Within PBEsol, W-site Hf (Hf_{W}) in Mo3WTaN5 (#156) (1 in 4) is found to have a substitutional energy of -3.22 eV.
Within SevenNet-0 (machine-learned potential), AuHgNi10 (#12) is found to have a B0 of 182 GPa.
A neutral C vacancy (site 3 of 3) in Ti3Ta2Al2C3 (R3m) (40-atom cell, from the pure elements) was studied in SOGGA (remark: doubtful: it includes the strain energy of another functional's geometry), where its E_form equals 3.34 eV.
Within r2SCAN, a neutral Ta antisite on the vanadium site (Ta_{V}) (site 3 of 4) in V8Ta3Hf (#156) (36-atom cell, from the pure elements) is found to have an E_form of 0.36 eV.
Within HSE06, O-site N (N_{O}) in PtKO6I (#149) (1 in 18) is found to have a calculated largest gap near EF of 3.017 eV, a calculated electronic gap between occupied and empty levels of 3.017 eV, a net spin magnetisation per cell of 1 μB and a maximum site-projected spin moment of 0.678 μB.
Within r2SCAN, the (100) surface plane of BiSn2Ga2 (#127) (4.3 Å film) is found to have a specific surface energy of 0.36 J/m2.
Within DSH, Ruddlesden-Popper TiSr2O4 is found to have a calculated largest gap near EF of 4.878 eV and a calculated electronic gap between occupied and empty levels of 4.878 eV. When it is measured, the band gap is 3.25 eV (powder, photoelectrochemical photocurrent spectrum).
Within r2SCAN+rVV10, a sheet of NiSeS (R-3m) (1 layer) is found to have a work function φ of 5.11 eV.
An isolated sheet of SnZrS3Se (#31) (3 layers) was studied in r2SCAN+D3(BJ)-ATM (remark: doubtful), where its electron affinity equals 6.17 eV.
The (110) surface plane of BSi2As (#122) (7.2 Å film) was studied in PBEsol+D3(BJ) (remark: doubtful: it includes the strain energy of another functional's geometry), where its specific surface energy equals 2.03 J/m2.
The (110) surface plane of Co3Ti2Sc (#123) (8.4 Å film) was studied in r2SCAN (remark: doubtful), where its specific surface energy equals 2.16 J/m2.
Within HSEsol, the (11-20) surface of V4N2PAs (P-6m2) (7.5 Å film) is found to have a work function φ of 4.78 eV.